Computed values

## GaNi2Zn in Fm-3m
r2SCAN results
bulk modulus B: 175 GPa

## Mn2O6SbSc in C2/c
r2SCAN+U results
bulk modulus B: 146 GPa

## Co3IrPd2 in Amm2
r2SCAN results
bulk modulus B: 214 GPa

## Cu2O11Ti5 in P-1
r2SCAN results
bulk modulus B: 53 GPa

## cubic BaO3Sn in Pm-3m
r2SCAN results
bulk modulus B: 159 GPa
measured: bulk modulus = 145.8 GPa (polycrystal, 95% dense, ultrasonic pulse-echo)

## Ca3Cd2As2Se2 in R-3m
r2SCAN+rVV10 results
bulk modulus B: 55 GPa

## Al4Na2TaTi in P4/mmm
r2SCAN results
bulk modulus B: 62 GPa

## W3Ge in P4/mmm
r2SCAN results
bulk modulus B: 264 GPa

## GdHfO6Ta in P21/c
r2SCAN results
bulk modulus B: 153 GPa

## ordered CoGe0.3Si0.7 in P21
r2SCAN results
bulk modulus B: 221 GPa

## As4Ga2GeZn in I-42m
r2SCAN results
bulk modulus B: 71 GPa

## Au4C6Nb2Ta7 in P2/m
PBEsol results
bulk modulus B: 241 GPa

## 1T-CoSe2
r2SCAN results
bulk modulus B: 56 GPa

## Al8Nb3Ru4 in Fm-3m
r2SCAN results
bulk modulus B: 182 GPa

## C7Hf6Nb2 in Fm-3m
r2SCAN results
bulk modulus B: 242 GPa

## NaPaO3 in P4/nmm
r2SCAN+rVV10 results
bulk modulus B: 124 GPa

## Ca3Nb4O14 in R-3m
r2SCAN results
bulk modulus B: 129 GPa

## CsP2RbSn2 in Pmc21
r2SCAN results
bulk modulus B: 20 GPa

## ZrGeSi in Cmcm
PBEsol results
bulk modulus B: 129 GPa

## O6SnTa2 in P-1
r2SCAN results
bulk modulus B: 65 GPa

## BaCuS2TbTe in Pnma
r2SCAN results
bulk modulus B: 54 GPa

## AgTe2Y in P-3m1
r2SCAN+rVV10 results
bulk modulus B: 31 GPa

## L12 Al3Ti in Pm-3m
r2SCAN results
bulk modulus B: 116 GPa
measured: Al3Ti (I4/mmm): bulk modulus = 97 GPa (ultrasonic pulse echo)

## BaO6SrTeZn in P42/nnm
r2SCAN+rVV10 results
bulk modulus B: 142 GPa